Relaxed structures from a DFT study of Ag on Al's site in AlP (F-43m)

They can include metastable forms and reference structures, such as a clean host or a free molecule. Learned potentials proposed many of the starting structures, and made any amorphous part.

A periodic cell (AgAl26P27, charge +2), relaxed in HSE06 with forces of up to 0.13 eV/Å left:
54
Lattice="-8.2175 0 8.2175 0 8.2175 8.2175 -8.2175 8.2175 0" pbc="T T T"
Al -5.455 5.497 0.057
Al -5.483 2.761 2.732
Al -2.723 5.427 2.728
Al -2.771 0.112 2.77
Al -8.166 5.494 2.768
Al -5.392 8.146 2.826
Al -8.228 10.943 2.76
P -4.111 4.101 4.109
P -9.57 9.593 4.146
P -6.837 6.84 4.157
Al -5.452 0.115 5.447
Al -2.813 8.163 5.404
Al -2.732 2.763 5.481
Al -5.491 5.429 5.495
Al -10.938 5.491 5.496
Al -0.059 5.498 5.451
Al -8.209 8.21 5.509
Al -5.489 10.955 5.495
P -4.154 6.847 6.836
P -6.87 4.064 6.86
P -9.575 6.839 6.861
P -12.287 9.594 6.862
P -6.855 9.601 6.855
P -9.58 12.34 6.855
Ag -8.211 0.138 8.223
Al -8.217 5.457 8.218
Al -2.76 5.502 8.156
Al -10.927 8.211 8.225
Al -5.506 8.214 8.212
Al -13.685 10.936 8.199
Al -2.749 10.936 8.219
Al -8.216 10.965 8.22
P -9.57 4.063 9.569
P -12.277 6.839 9.599
P -6.862 6.842 9.573
P -9.582 9.601 9.579
P -4.142 9.596 9.568
P -12.322 12.333 9.6
P -6.855 12.342 9.582
P -14.925 9.536 9.74
P -9.65 15.044 9.66
Al -5.497 5.497 10.936
Al -8.225 8.215 10.928
Al -10.939 10.956 10.945
P -9.6 6.847 12.28
P -12.325 9.629 12.326
P -6.867 9.599 12.289
P -15.047 12.338 12.335
P -9.599 12.338 12.318
P -12.328 15.052 12.329
Al -8.223 10.938 13.68
P -9.711 9.535 14.932
P -14.998 15.041 14.996
P -12.331 12.338 15.053

A periodic cell (AgAl26P27, charge +1, net moment 3 μB), relaxed in HSE06:
54
Lattice="-8.2175 0 8.2175 0 8.2175 8.2175 -8.2175 8.2175 0" pbc="T T T"
Al -2.761 2.749 0.042
Al -5.464 5.453 0.029
Al -5.487 2.745 2.742
Al -2.749 5.481 2.741
Al -2.767 0.035 2.756
Al -0.056 2.754 2.753
Al -8.197 5.451 2.768
Al -5.468 8.201 2.756
P -4.119 4.118 4.106
P -6.855 6.854 4.109
P -9.599 9.586 4.121
Al -0.044 5.454 5.45
Al -5.469 0.036 5.459
Al -2.75 2.746 5.472
Al -8.179 2.752 5.464
Al -10.954 5.474 5.488
Al -5.486 5.481 5.473
Al -8.225 8.212 5.485
Al -2.767 8.199 5.46
Al -5.489 10.942 5.48
P -6.855 4.125 6.85
P -9.599 6.853 6.849
P -4.125 6.852 6.845
P -12.32 9.588 6.843
P -6.861 9.59 6.847
P -9.596 12.321 6.846
Al -5.472 2.75 8.174
Al -8.226 5.489 8.216
Al -2.77 5.457 8.182
Al -10.962 8.215 8.223
Al -5.494 8.217 8.212
Al -8.226 10.951 8.217
Ag -8.226 16.423 8.217
P -9.598 4.125 9.583
P -12.333 6.85 9.588
P -6.855 6.852 9.583
P -9.596 9.59 9.584
P -4.132 9.588 9.589
P -12.34 12.318 9.593
P -6.858 12.323 9.587
P -15.011 9.663 9.656
P -9.669 14.986 9.664
Al -5.498 5.476 10.945
Al -8.229 8.213 10.945
Al -10.964 10.942 10.955
P -9.598 6.856 12.32
P -12.335 9.591 12.327
P -6.856 9.584 12.311
P -15.067 12.316 12.319
P -9.605 12.312 12.335
P -12.335 15.049 12.325
P -9.661 9.662 14.994
P -15.002 14.986 14.985
P -12.327 12.315 15.057

A periodic cell (AgAl26P27, net moment 2 μB), relaxed in HSE06 with forces of up to 0.11 eV/Å left:
54
Lattice="-8.2175 0 8.2175 0 8.2175 8.2175 -8.2175 8.2175 0" pbc="T T T"
Al -5.462 5.483 0.022
Al -2.746 0.038 2.747
Al -5.479 2.744 2.736
Al -2.727 5.452 2.73
Al -8.206 10.943 2.746
Al -8.196 5.481 2.759
Al -5.441 8.203 2.778
P -4.108 4.106 4.109
P -6.837 6.846 4.133
P -9.582 9.593 4.124
Al -5.473 0.038 5.469
Al -2.736 2.747 5.483
Al -10.953 5.479 5.484
Al -5.486 5.453 5.492
Al -8.213 8.215 5.488
P -4.125 6.851 6.837
P -9.585 12.336 6.849
P -6.858 4.082 6.854
P -9.583 6.845 6.853
P -12.314 9.592 6.852
P -6.848 9.596 6.85
Ag -8.223 0.086 8.215
Al -8.218 5.461 8.217
Al -2.749 5.489 8.195
Al -10.95 8.214 8.221
Al -5.483 8.215 8.215
Al -13.694 10.94 8.227
Al -8.216 10.963 8.219
P -9.579 4.081 9.578
P -12.305 6.847 9.599
P -6.854 6.847 9.58
P -9.587 9.596 9.585
P -4.117 9.595 9.58
P -12.324 12.336 9.59
P -6.847 12.335 9.588
P -9.632 15.016 9.649
P -14.969 9.596 9.69
Al -8.22 8.216 10.949
Al -5.484 5.482 10.95
Al -10.955 10.96 10.958
P -9.598 6.851 12.306
P -12.326 9.606 12.325
P -6.855 9.596 12.313
P -15.061 12.337 12.33
P -9.592 12.339 12.321
P -12.327 15.065 12.326
Al -8.239 5.488 13.682
Al -10.985 8.218 13.665
Al -8.242 10.944 13.688
Al -13.694 10.959 13.698
P -9.678 9.607 14.968
P -15.009 15.017 15.017
P -12.331 12.337 15.063
Al -10.959 10.942 16.412

A periodic cell (AgAl26P27, charge -2), relaxed in HSE06:
54
Lattice="-8.2175 0 8.2175 0 8.2175 8.2175 -8.2175 8.2175 0" pbc="T T T"
P -4.107 4.112 4.107
P -6.852 6.849 4.1
P -9.592 9.591 4.096
Al -5.484 5.486 5.484
Al -8.22 8.218 5.466
Al -10.949 10.952 5.486
P -6.845 4.102 6.847
P -9.589 6.842 6.844
P -12.338 9.59 6.844
P -6.843 9.593 6.845
P -9.587 12.343 6.848
P -4.099 6.846 6.852
Ag -8.222 0.057 8.212
Al -8.218 5.461 8.221
Al -10.968 8.216 8.215
Al -5.463 8.218 8.221
Al -8.218 10.968 8.218
Al -13.712 10.938 8.261
Al -10.935 13.715 8.265
P -9.591 4.098 9.591
P -12.336 6.849 9.584
P -6.842 6.843 9.59
P -15.012 9.634 9.643
P -9.592 9.592 9.593
P -4.095 9.591 9.594
P -12.326 12.326 9.573
P -6.847 12.342 9.586
P -9.615 15.031 9.62
Al -13.712 8.253 10.942
Al -16.392 10.938 10.941
Al -5.487 10.951 10.95
Al -8.261 13.714 10.937
Al -10.936 16.386 10.938
Al -10.949 5.488 10.95
Al -8.214 8.215 10.969
Al -10.97 10.966 10.974
Al -13.684 13.677 10.969
P -9.584 6.849 12.338
P -12.325 9.57 12.326
P -6.843 9.588 12.338
P -15.078 12.326 12.327
P -9.571 12.327 12.328
P -12.326 15.078 12.327
Al -10.941 8.253 13.713
Al -8.256 10.938 13.713
Al -13.679 10.964 13.682
Al -16.389 13.714 13.716
Al -10.967 13.676 13.686
Al -13.714 16.386 13.716
P -9.642 9.638 15.007
P -15.034 15.031 15.034
P -12.326 12.326 15.081
Al -10.94 10.937 16.393
Al -13.716 13.716 16.39

A periodic cell (AgAl26P27, charge -1, net moment 1 μB), relaxed in HSE06:
54
Lattice="-8.2175 0 8.2175 0 8.2175 8.2175 -8.2175 8.2175 0" pbc="T T T"
Al -10.924 8.215 2.709
P -4.113 4.105 4.109
P -6.839 6.849 4.1
P -9.577 9.593 4.096
Al -10.956 5.48 5.478
Al -5.483 5.479 5.485
Al -8.212 8.213 5.466
Al -10.964 10.936 5.474
Al -8.221 13.681 5.474
P -6.849 4.106 6.849
P -4.097 6.85 6.84
P -6.842 9.588 6.842
P -9.595 12.308 6.839
P -9.588 6.86 6.85
P -12.345 9.591 6.856
Ag -8.219 0.041 8.21
Al -8.217 5.473 8.217
Al -10.974 8.214 8.223
Al -5.464 8.214 8.212
Al -8.217 10.949 8.218
Al -10.954 13.685 8.214
Al -5.481 13.684 8.217
Al -13.714 10.955 8.258
P -9.588 4.109 9.585
P -12.34 6.847 9.594
P -6.85 6.859 9.585
P -15.016 9.636 9.647
P -9.594 9.587 9.591
P -4.092 9.592 9.575
P -12.325 12.338 9.584
P -6.841 12.31 9.594
P -9.601 14.981 9.607
Al -13.705 8.255 10.949
Al -16.398 10.96 10.943
Al -10.957 5.477 10.952
Al -5.476 5.481 10.955
Al -8.223 8.214 10.969
Al -5.474 10.935 10.96
Al -10.966 10.962 10.967
Al -8.214 13.684 10.959
P -9.597 6.847 12.332
P -12.327 9.585 12.325
P -6.859 9.593 12.34
P -15.065 12.339 12.324
P -9.587 12.339 12.324
P -12.325 15.084 12.325
Al -5.512 8.212 13.725
Al -10.948 8.254 13.701
Al -13.685 10.963 13.685
Al -8.258 10.959 13.709
P -9.644 9.639 15.004
P -15.054 14.978 15.044
P -12.327 12.339 15.065
Al -10.94 10.958 16.393

A periodic cell (AgAl26P27), relaxed in HSE06:
54
Lattice="-8.2175 0 8.2175 0 8.2175 8.2175 -8.2175 8.2175 0" pbc="T T T"
Al -2.689 0.035 2.711
Al -2.769 5.479 2.718
Al -5.505 8.253 2.748
Al -8.161 5.426 2.802
P -4.116 4.101 4.106
P -6.83 6.852 4.133
P -9.577 9.6 4.116
Al -0.07 5.43 5.416
Al -2.773 2.712 5.48
Al -10.966 5.492 5.491
Al -5.466 5.475 5.496
Al -8.218 8.213 5.485
P -4.088 6.86 6.843
P -6.839 9.587 6.843
P -9.603 12.288 6.838
P -6.855 4.118 6.851
P -9.601 6.865 6.857
P -12.375 9.586 6.867
Al -8.228 5.482 8.216
Al -2.73 5.464 8.192
Al -10.989 8.215 8.224
Al -5.465 8.215 8.212
Ag -0.015 8.227 8.219
Al -8.224 10.932 8.216
Al -5.507 13.679 8.234
Al -5.527 2.743 8.254
P -9.6 4.119 9.582
P -12.371 6.857 9.586
P -6.854 6.862 9.576
P -9.611 9.589 9.586
P -4.08 9.591 9.563
P -12.332 12.34 9.586
P -6.848 12.287 9.595
P -15.07 9.631 9.671
P -9.551 14.926 9.654
Al -5.485 5.495 10.944
Al -8.236 8.213 10.948
Al -8.212 2.773 10.963
Al -5.464 10.928 10.957
Al -10.978 10.956 10.963
P -9.621 6.851 12.3
P -12.336 9.587 12.327
P -6.881 9.6 12.318
P -15.055 12.342 12.319
P -9.618 12.342 12.328
P -12.332 15.089 12.324
Al -5.547 8.249 13.717
Al -10.945 8.253 13.685
Al -13.692 10.961 13.689
Al -8.245 10.99 13.688
P -9.603 9.633 14.979
P -15.121 14.932 15.001
P -12.336 12.339 15.067
Al -10.923 10.959 16.393

A periodic cell (AgAl26P27), relaxed in HSE06 with forces of up to 0.12 eV/Å left:
54
Lattice="-8.2175 0 8.2175 0 8.2175 8.2175 -8.2175 8.2175 0" pbc="T T T"
Al -5.479 5.469 0.024
Al -2.743 0.03 2.747
Al -2.749 5.46 2.726
Al -8.215 10.952 2.739
Al -8.188 5.465 2.77
Al -5.465 8.22 2.77
P -4.119 4.099 4.106
P -6.84 6.85 4.132
P -9.589 9.591 4.119
Al -5.494 0.034 5.466
Al -2.753 2.732 5.48
Al -10.963 5.485 5.482
Al -5.485 5.459 5.491
Al -0.051 5.468 5.45
Al -8.222 8.213 5.488
P -4.116 6.85 6.835
P -12.348 9.594 6.85
P -6.842 9.586 6.848
P -9.598 12.316 6.849
P -6.865 4.099 6.855
P -9.602 6.857 6.854
Ag -8.233 0.049 8.217
Al -8.228 5.478 8.216
Al -2.755 5.474 8.19
Al -10.983 8.214 8.218
Al -5.469 8.214 8.217
Al -13.721 10.945 8.235
Al -8.225 10.94 8.216
P -9.592 4.098 9.576
P -12.338 6.847 9.596
P -6.853 6.856 9.577
P -9.61 9.589 9.583
P -4.103 9.596 9.581
P -12.336 12.337 9.589
P -6.857 12.317 9.585
P -15.003 9.599 9.681
P -9.637 14.985 9.662
Al -8.231 8.215 10.944
Al -5.49 5.489 10.952
Al -5.483 10.947 10.951
Al -10.968 10.961 10.959
P -9.612 6.853 12.301
P -12.337 9.605 12.326
P -6.868 9.594 12.314
P -15.075 12.34 12.325
P -9.598 12.339 12.323
P -12.335 15.072 12.327
Al -10.983 8.228 13.667
Al -13.702 10.963 13.694
Al -8.247 10.953 13.693
P -9.663 9.606 14.969
P -15.026 14.987 14.993
P -12.336 12.337 15.063
Al -10.948 10.944 16.404

A periodic cell (AgAl26P27, charge +1, net moment 1 μB), relaxed in HSE06:
54
Lattice="-8.2175 0 8.2175 0 8.2175 8.2175 -8.2175 8.2175 0" pbc="T T T"
Al -5.456 5.466 0.055
Al -2.735 0.077 2.736
Al -5.477 2.738 2.744
Al -0.011 2.751 2.745
Al -2.739 5.461 2.737
Al -8.17 5.458 2.785
Al -5.449 8.204 2.783
P -4.112 4.104 4.111
P -6.838 6.851 4.139
P -9.576 9.597 4.126
Al -5.498 0.08 5.482
Al -2.748 2.742 5.481
Al -10.951 5.497 5.494
Al -5.482 5.46 5.491
Al -0.059 5.475 5.451
Al -8.214 8.217 5.495
Al -5.482 10.959 5.483
P -4.125 6.858 6.837
P -6.867 4.102 6.852
P -9.586 6.857 6.858
P -12.323 9.594 6.867
P -6.849 9.598 6.851
P -9.591 12.319 6.852
Ag -8.234 0.052 8.217
Al -5.493 2.744 8.21
Al -8.223 5.477 8.221
Al -2.762 5.479 8.172
Al -10.953 8.216 8.229
Al -5.487 8.219 8.213
Al -8.222 10.95 8.222
P -9.589 4.1 9.578
P -12.314 6.853 9.603
P -6.86 6.861 9.578
P -9.595 9.598 9.592
P -4.116 9.601 9.568
P -12.336 12.337 9.598
P -6.852 12.315 9.593
P -14.988 9.597 9.687
P -9.619 14.968 9.66
Al -5.499 5.499 10.944
Al -8.231 8.217 10.949
Al -10.962 10.96 10.959
P -9.61 6.858 12.309
P -12.333 9.607 12.327
P -6.878 9.604 12.315
P -15.059 12.34 12.33
P -9.61 12.343 12.326
P -12.334 15.074 12.328
Al -10.984 8.229 13.673
Al -8.247 10.97 13.694
P -9.659 9.605 14.979
P -15.019 14.973 15.023
P -12.333 12.341 15.057
Al -10.952 10.96 16.415

A periodic cell (AgAl26P27, charge +2), relaxed in DD-RSH-CAM with forces of up to 0.15 eV/Å left:
54
Lattice="-8.2175 0 8.2175 0 8.2175 8.2175 -8.2175 8.2175 0" pbc="T T T"
Al -2.757 2.74 0.026
Al -5.448 5.472 0.051
Al -5.484 2.752 2.734
Al -2.735 5.443 2.735
Al -2.758 0.104 2.757
Al -0.024 2.747 2.767
Al -8.168 5.471 2.772
Al -5.421 8.165 2.797
P -4.109 4.095 4.109
P -6.84 6.843 4.138
P -9.573 9.591 4.139
Al -0.053 5.474 5.446
Al -2.784 8.169 5.432
Al -5.462 0.104 5.457
Al -2.735 2.75 5.483
Al -5.482 5.443 5.483
Al -10.937 5.495 5.498
Al -8.206 8.209 5.502
Al -5.481 10.948 5.486
P -4.139 6.844 6.838
P -6.856 4.087 6.852
P -9.574 6.847 6.862
P -12.298 9.591 6.861
P -6.851 9.602 6.851
P -9.584 12.333 6.85
Ag -8.212 0.097 8.224
Al -5.456 2.744 8.187
Al -8.217 5.459 8.217
Al -2.768 5.475 8.161
Al -10.936 8.209 8.228
Al -5.5 8.211 8.208
Al -8.217 10.961 8.218
P -9.579 4.087 9.582
P -12.298 6.842 9.596
P -6.862 6.848 9.572
P -9.585 9.602 9.582
P -4.139 9.593 9.572
P -12.329 12.331 9.608
P -6.851 12.335 9.583
P -14.932 9.627 9.727
P -9.677 14.986 9.678
Al -5.498 5.5 10.937
Al -8.227 8.211 10.933
Al -10.95 10.948 10.954
P -9.595 6.844 12.295
P -12.322 9.603 12.331
P -6.864 9.594 12.295
P -15.043 12.333 12.327
P -9.606 12.333 12.326
P -12.326 15.053 12.326
Al -8.199 10.961 13.671
P -9.705 9.622 14.941
P -12.322 12.33 15.047
P -14.978 14.987 14.973

A periodic cell (AgAl26P27, charge +1, net moment 1 μB), relaxed in DD-RSH-CAM:
54
Lattice="-8.2175 0 8.2175 0 8.2175 8.2175 -8.2175 8.2175 0" pbc="T T T"
Al -2.764 2.751 0.044
Al -5.462 5.451 0.029
Al -5.486 2.745 2.743
Al -2.75 5.481 2.741
Al -2.769 0.036 2.758
Al -0.058 2.756 2.756
Al -8.196 5.448 2.77
Al -5.465 8.2 2.759
P -4.119 4.118 4.106
P -6.855 6.854 4.11
P -9.6 9.586 4.122
Al -0.044 5.451 5.447
Al -5.467 0.037 5.457
Al -2.751 2.747 5.472
Al -8.176 2.754 5.461
Al -10.954 5.475 5.489
Al -5.486 5.48 5.473
Al -8.225 8.212 5.485
Al -2.77 8.197 5.457
Al -5.489 10.941 5.48
P -6.854 4.126 6.85
P -9.599 6.854 6.85
P -4.125 6.852 6.845
P -12.319 9.588 6.842
P -6.861 9.59 6.847
P -9.596 12.321 6.846
Al -5.47 2.751 8.172
Al -8.226 5.489 8.216
Al -2.773 5.454 8.181
Al -10.962 8.214 8.223
Al -5.494 8.217 8.212
Ag -0.009 8.208 8.216
Al -8.226 10.951 8.217
P -9.598 4.126 9.583
P -12.332 6.849 9.588
P -6.855 6.853 9.583
P -9.595 9.59 9.584
P -4.133 9.588 9.59
P -12.341 12.318 9.595
P -6.857 12.323 9.587
P -14.999 9.675 9.668
P -9.679 14.975 9.674
Al -5.498 5.476 10.945
Al -8.229 8.213 10.945
Al -10.964 10.941 10.955
P -9.599 6.856 12.319
P -12.335 9.592 12.327
P -6.856 9.584 12.31
P -15.065 12.316 12.318
P -9.606 12.311 12.336
P -12.335 15.047 12.325
P -9.673 9.674 14.981
P -14.992 14.975 14.975
P -12.326 12.315 15.055

A periodic cell (AgAl26P27, net moment 2 μB), relaxed in DD-RSH-CAM:
54
Lattice="-8.2175 0 8.2175 0 8.2175 8.2175 -8.2175 8.2175 0" pbc="T T T"
Al -5.461 5.476 0.023
Al -2.748 0.044 2.749
Al -5.478 2.739 2.738
Al -2.726 5.457 2.731
Al -8.196 5.474 2.761
Al -5.439 8.205 2.779
P -4.108 4.109 4.109
P -6.837 6.845 4.125
P -9.576 9.595 4.12
Al -5.471 0.045 5.467
Al -10.952 5.478 5.483
Al -5.486 5.458 5.492
Al -0.022 5.482 5.464
Al -8.212 8.21 5.487
Al -10.955 10.958 5.48
Al -5.478 10.961 5.482
P -6.856 4.084 6.849
P -4.119 6.851 6.837
P -9.588 12.334 6.846
P -9.582 6.845 6.855
P -12.317 9.595 6.858
P -6.85 9.595 6.851
Ag -8.221 0.091 8.216
Al -8.217 5.457 8.218
Al -2.75 5.484 8.194
Al -10.95 8.212 8.223
Al -5.481 8.213 8.214
Al -13.698 10.944 8.23
Al -8.215 10.965 8.219
P -9.585 4.083 9.579
P -12.312 6.845 9.598
P -6.854 6.847 9.58
P -9.584 9.596 9.584
P -4.114 9.599 9.574
P -12.323 12.336 9.588
P -6.845 12.334 9.592
P -14.96 9.604 9.698
P -9.645 15.004 9.663
Al -5.484 5.481 10.951
Al -8.22 8.213 10.952
Al -16.421 10.946 10.958
Al -10.954 10.96 10.957
P -9.598 6.85 12.314
P -12.328 9.609 12.326
P -6.861 9.6 12.317
P -15.063 12.336 12.33
P -9.591 12.337 12.321
P -12.327 15.069 12.326
Al -10.985 8.221 13.665
Al -8.249 10.945 13.694
P -9.684 9.611 14.961
P -14.994 15.004 15.003
P -12.331 12.338 15.063
Al -10.954 10.943 16.404

A periodic cell (AgAl26P27, charge -2), relaxed in DD-RSH-CAM:
54
Lattice="-8.2175 0 8.2175 0 8.2175 8.2175 -8.2175 8.2175 0" pbc="T T T"
P -4.107 4.112 4.107
P -6.852 6.849 4.099
P -9.593 9.591 4.095
Al -5.484 5.486 5.484
Al -8.22 8.218 5.466
Al -10.949 10.952 5.486
P -6.844 4.102 6.847
P -9.589 6.843 6.844
P -12.339 9.591 6.844
P -6.843 9.593 6.845
P -9.587 12.344 6.848
P -4.098 6.846 6.852
Ag -8.222 0.058 8.212
Al -8.218 5.461 8.221
Al -10.968 8.216 8.215
Al -5.463 8.218 8.221
Al -8.218 10.968 8.218
Al -13.71 10.94 8.261
Al -10.937 13.712 8.265
P -9.591 4.098 9.591
P -12.337 6.849 9.584
P -6.842 6.844 9.59
P -15.005 9.641 9.649
P -9.591 9.592 9.592
P -4.095 9.591 9.594
P -12.327 12.326 9.574
P -6.848 12.343 9.586
P -9.622 15.025 9.627
Al -13.71 8.253 10.944
Al -16.391 10.94 10.944
Al -5.487 10.952 10.95
Al -8.261 13.712 10.939
Al -10.939 16.385 10.941
Al -10.949 5.488 10.95
Al -8.214 8.215 10.969
Al -10.97 10.965 10.974
Al -13.684 13.677 10.969
P -9.584 6.849 12.338
P -12.325 9.571 12.326
P -6.843 9.588 12.339
P -15.077 12.326 12.327
P -9.572 12.327 12.329
P -12.326 15.076 12.327
Al -10.943 8.253 13.711
Al -8.256 10.941 13.71
Al -13.679 10.963 13.682
Al -16.389 13.712 13.714
Al -10.967 13.676 13.686
Al -13.712 16.386 13.714
P -9.649 9.646 15
P -15.027 15.025 15.027
P -12.325 12.326 15.08
Al -10.942 10.939 16.393
Al -13.713 13.713 16.389

A periodic cell (AgAl26P27, charge -1, net moment 1 μB), relaxed in DD-RSH-CAM:
54
Lattice="-8.2175 0 8.2175 0 8.2175 8.2175 -8.2175 8.2175 0" pbc="T T T"
Al -2.709 0.008 2.711
Al -8.207 5.46 2.749
P -4.107 4.107 4.107
P -6.841 6.853 4.106
P -9.575 9.597 4.097
Al -5.51 0.005 5.505
Al -5.481 5.477 5.481
Al -0.009 5.46 5.467
Al -8.215 8.216 5.47
Al -10.966 10.935 5.474
P -6.85 4.111 6.848
P -9.586 6.853 6.847
P -4.103 6.852 6.838
P -6.841 9.59 6.842
P -9.595 12.307 6.838
P -12.343 9.592 6.863
Ag -8.219 0.034 8.211
Al -8.219 5.471 8.22
Al -2.744 5.462 8.207
Al -10.965 8.212 8.22
Al -5.467 8.214 8.213
Al -8.219 10.946 8.216
Al -5.474 13.68 8.224
Al -13.714 10.961 8.258
P -9.59 4.108 9.588
P -12.337 6.855 9.593
P -6.847 6.855 9.584
P -9.595 9.589 9.592
P -4.097 9.596 9.574
P -12.325 12.339 9.586
P -6.843 12.306 9.592
P -9.615 14.962 9.622
P -15.008 9.642 9.652
Al -10.955 5.481 10.95
Al -16.395 10.963 10.944
Al -5.477 5.479 10.957
Al -8.223 8.211 10.963
Al -13.704 8.256 10.953
Al -5.473 10.938 10.963
Al -10.966 10.963 10.967
P -9.598 6.852 12.33
P -12.326 9.586 12.325
P -6.863 9.593 12.334
P -15.064 12.338 12.327
P -9.588 12.338 12.325
P -12.326 15.084 12.325
Al -10.951 8.256 13.7
Al -13.684 10.961 13.685
Al -8.256 10.962 13.708
Al -10.959 13.695 13.694
P -9.649 9.646 14.997
P -15.038 14.96 15.03
P -12.329 12.338 15.065
Al -10.942 10.96 16.393

A periodic cell (AgAl26P27), relaxed in DD-RSH-CAM:
54
Lattice="-8.2175 0 8.2175 0 8.2175 8.2175 -8.2175 8.2175 0" pbc="T T T"
Al -2.693 0.04 2.715
Al -2.769 5.479 2.718
Al -8.159 5.424 2.805
P -4.116 4.101 4.106
P -6.828 6.853 4.133
P -9.576 9.602 4.117
Al -0.072 5.428 5.413
Al -2.773 2.712 5.48
Al -10.966 5.493 5.492
Al -5.466 5.475 5.496
Al -8.218 8.212 5.484
P -4.088 6.861 6.842
P -6.839 9.586 6.843
P -9.603 12.287 6.838
P -6.855 4.117 6.85
P -9.601 6.865 6.858
P -12.374 9.587 6.868
Al -8.228 5.481 8.216
Al -2.732 5.463 8.19
Al -10.989 8.214 8.225
Al -5.465 8.214 8.212
Ag -0.015 8.216 8.219
Al -8.224 10.931 8.216
Al -5.505 13.678 8.235
Al -5.525 2.744 8.255
P -9.6 4.119 9.582
P -12.371 6.858 9.587
P -6.855 6.862 9.575
P -9.611 9.589 9.586
P -4.082 9.593 9.562
P -12.331 12.341 9.588
P -6.848 12.287 9.595
P -15.066 9.636 9.675
P -9.566 14.916 9.67
Al -5.486 5.496 10.943
Al -8.236 8.212 10.948
Al -8.212 2.775 10.963
Al -13.722 8.255 10.966
Al -5.464 10.928 10.957
Al -10.978 10.956 10.963
P -9.623 6.852 12.3
P -12.336 9.588 12.327
P -6.883 9.602 12.317
P -15.053 12.342 12.319
P -9.62 12.342 12.328
P -12.332 15.087 12.324
Al -10.946 8.255 13.684
Al -5.544 8.253 13.713
Al -13.692 10.96 13.69
Al -8.246 10.991 13.687
P -9.606 9.637 14.975
P -15.106 14.922 14.985
P -12.337 12.34 15.065
Al -10.925 10.961 16.392

A periodic cell (AgAl26P27), relaxed in DD-RSH-CAM with forces of up to 0.11 eV/Å left:
54
Lattice="-8.2175 0 8.2175 0 8.2175 8.2175 -8.2175 8.2175 0" pbc="T T T"
Al -5.471 5.468 0.025
Al -2.749 0.032 2.75
Al -2.745 5.46 2.727
Al -8.215 10.95 2.737
Al -8.188 5.465 2.772
Al -5.463 8.221 2.768
P -4.119 4.101 4.106
P -6.84 6.853 4.13
P -9.59 9.592 4.117
Al -0.052 5.468 5.448
Al -5.487 0.035 5.463
Al -2.75 2.736 5.479
Al -10.961 5.484 5.483
Al -5.489 5.458 5.49
Al -8.223 8.214 5.488
P -4.121 6.851 6.833
P -12.345 9.598 6.848
P -6.843 9.587 6.849
P -6.865 4.097 6.856
P -9.601 6.858 6.855
P -9.598 12.321 6.851
Ag -8.232 0.04 8.217
Al -8.228 5.476 8.216
Al -2.762 5.474 8.188
Al -10.982 8.216 8.217
Al -5.47 8.216 8.218
Al -13.72 10.944 8.236
Al -8.224 10.942 8.216
P -9.592 4.097 9.575
P -12.334 6.848 9.597
P -6.855 6.856 9.576
P -9.609 9.59 9.582
P -4.106 9.6 9.583
P -12.336 12.336 9.589
P -6.858 12.322 9.584
P -14.997 9.604 9.683
P -9.659 14.973 9.677
Al -8.23 8.216 10.944
Al -5.491 5.489 10.951
Al -10.968 10.96 10.96
Al -5.487 10.951 10.952
P -9.612 6.856 12.303
P -12.337 9.604 12.327
P -6.868 9.594 12.316
P -15.075 12.338 12.325
P -9.598 12.337 12.323
P -12.335 15.07 12.327
Al -10.984 8.229 13.669
Al -13.702 10.963 13.694
Al -8.248 10.951 13.696
P -9.668 9.609 14.968
P -15.004 14.975 14.977
P -12.335 12.335 15.063
Al -10.949 10.942 16.404

A periodic cell (AgAl26P27, charge +1, net moment 1 μB), relaxed in DD-RSH-CAM with forces of up to 0.14 eV/Å left:
54
Lattice="-8.2175 0 8.2175 0 8.2175 8.2175 -8.2175 8.2175 0" pbc="T T T"
Al -5.453 5.456 0.064
Al -2.742 0.073 2.74
Al -5.473 2.736 2.743
Al -0.032 2.742 2.741
Al -2.741 5.463 2.74
Al -8.178 5.449 2.795
Al -5.451 8.202 2.785
P -4.115 4.108 4.112
P -6.839 6.848 4.132
P -9.581 9.591 4.128
Al -5.486 0.104 5.47
Al -2.747 2.742 5.477
Al -10.951 5.497 5.493
Al -5.48 5.466 5.493
Al -0.07 5.468 5.453
Al -8.212 8.21 5.492
Al -5.487 10.953 5.486
P -6.865 4.105 6.844
P -4.118 6.859 6.838
P -9.588 6.858 6.859
P -12.317 9.602 6.867
P -6.854 9.595 6.855
P -9.597 12.32 6.854
Ag -8.238 0.037 8.221
Al -5.483 2.757 8.204
Al -8.217 5.477 8.216
Al -2.772 5.469 8.178
Al -10.952 8.216 8.229
Al -5.485 8.212 8.213
Al -8.22 10.954 8.223
P -9.592 4.111 9.575
P -12.318 6.854 9.602
P -6.862 6.861 9.581
P -9.595 9.602 9.59
P -4.117 9.596 9.569
P -12.337 12.337 9.6
P -6.852 12.318 9.6
P -14.96 9.629 9.686
P -9.647 14.935 9.688
Al -5.5 5.497 10.941
Al -8.229 8.219 10.948
Al -10.961 10.963 10.961
P -9.608 6.863 12.312
P -12.334 9.611 12.326
P -6.88 9.613 12.313
P -15.062 12.333 12.322
P -9.611 12.345 12.33
P -12.338 15.069 12.329
Al -10.98 8.236 13.68
Al -8.256 10.975 13.692
P -9.654 9.625 14.97
P -14.973 14.962 14.985
P -12.33 12.336 15.054
Al -10.95 10.952 16.421
